Calculated properties

## CaN2 (calcium diazenide) (space group I4/mmm, #139)
r2SCAN results
shear modulus: 33 GPa
Young's modulus: 88 GPa

## Sr3Cu2Sc2O5S2 (space group I4/mmm, #139)
r2SCAN+rVV10 results
shear modulus: 52 GPa
Young's modulus: 133 GPa

## GeMoO2 (space group R-3m, #166)
r2SCAN results
shear modulus: 83 GPa
Young's modulus: 211 GPa

## Ti2CuSb3 (space group P-4m2)
r2SCAN results
shear modulus: 54 GPa
Young's modulus: 138 GPa

## CrVO4-type vanadium(III) phosphate
r2SCAN+U+rVV10 results
shear modulus: 70 GPa
Young's modulus: 177 GPa

## ZrAsTe (space group Immm, #71)
r2SCAN results
shear modulus: 45 GPa
Young's modulus: 112 GPa

## HfTi3 (space group P63/mmc)
r2SCAN results
shear modulus: 53 GPa
Young's modulus: 137 GPa

## Ti5NbO12 (space group C2/m)
r2SCAN results
shear modulus: 112 GPa
Young's modulus: 288 GPa

## KNOF2 (space group Pnma)
r2SCAN results
shear modulus: 9 GPa
Young's modulus: 23 GPa

## HfTi2N4 (space group Cmcm)
r2SCAN+rVV10 results
shear modulus: 173 GPa
Young's modulus: 429 GPa

## Nb2Mn3Ni (space group P6_3/mmc, #194)
r2SCAN results
shear modulus: 94 GPa
Young's modulus: 228 GPa

## K2PdAs2 (space group Cmcm, #63)
r2SCAN+rVV10 results
shear modulus: 14 GPa
Young's modulus: 35 GPa

## CoPO4 (cobalt(III) phosphate) (space group Cc, #9)
r2SCAN+U+rVV10 results
shear modulus: 11 GPa
Young's modulus: 28 GPa

## HfTaC2 (space group R-3m, #166)
r2SCAN results
shear modulus: 220 GPa
Young's modulus: 529 GPa
measured: HfTaC2 (alloy, Fm-3m): Young's modulus = 559.3 GPa

## CuGePSe (space group R3m, #160)
r2SCAN results
shear modulus: 35 GPa
Young's modulus: 91 GPa

## hexagonal yttrium hydroxide
r2SCAN+rVV10 results
shear modulus: 36 GPa
Young's modulus: 95 GPa

## α-PbO2-type zinc fluoride
r2SCAN results
shear modulus: 36 GPa
Young's modulus: 96 GPa
measured: ZnF2 (P42/mnm): shear modulus = 39.4 GPa

## monoclinic NaSbS2 (space group C2/c)
r2SCAN+rVV10 results
shear modulus: 17 GPa
Young's modulus: 43 GPa

## rutile rhodium dioxide
r2SCAN results
shear modulus: 88 GPa
Young's modulus: 236 GPa

## Fe2Co13 (space group P-1, #2)
r2SCAN results
shear modulus: 81 GPa
Young's modulus: 214 GPa

## HfVO4 (space group P2/c)
r2SCAN+U results
shear modulus: 104 GPa
Young's modulus: 273 GPa

## Th2PdSi3 (space group Fmmm)
r2SCAN results
shear modulus: 74 GPa
Young's modulus: 187 GPa

## HfPtGa (space group P-62c, #190)
r2SCAN results
shear modulus: 88 GPa
Young's modulus: 226 GPa

## Fe5B2 (space group Cmmm, #65)
r2SCAN results
shear modulus: 123 GPa
Young's modulus: 309 GPa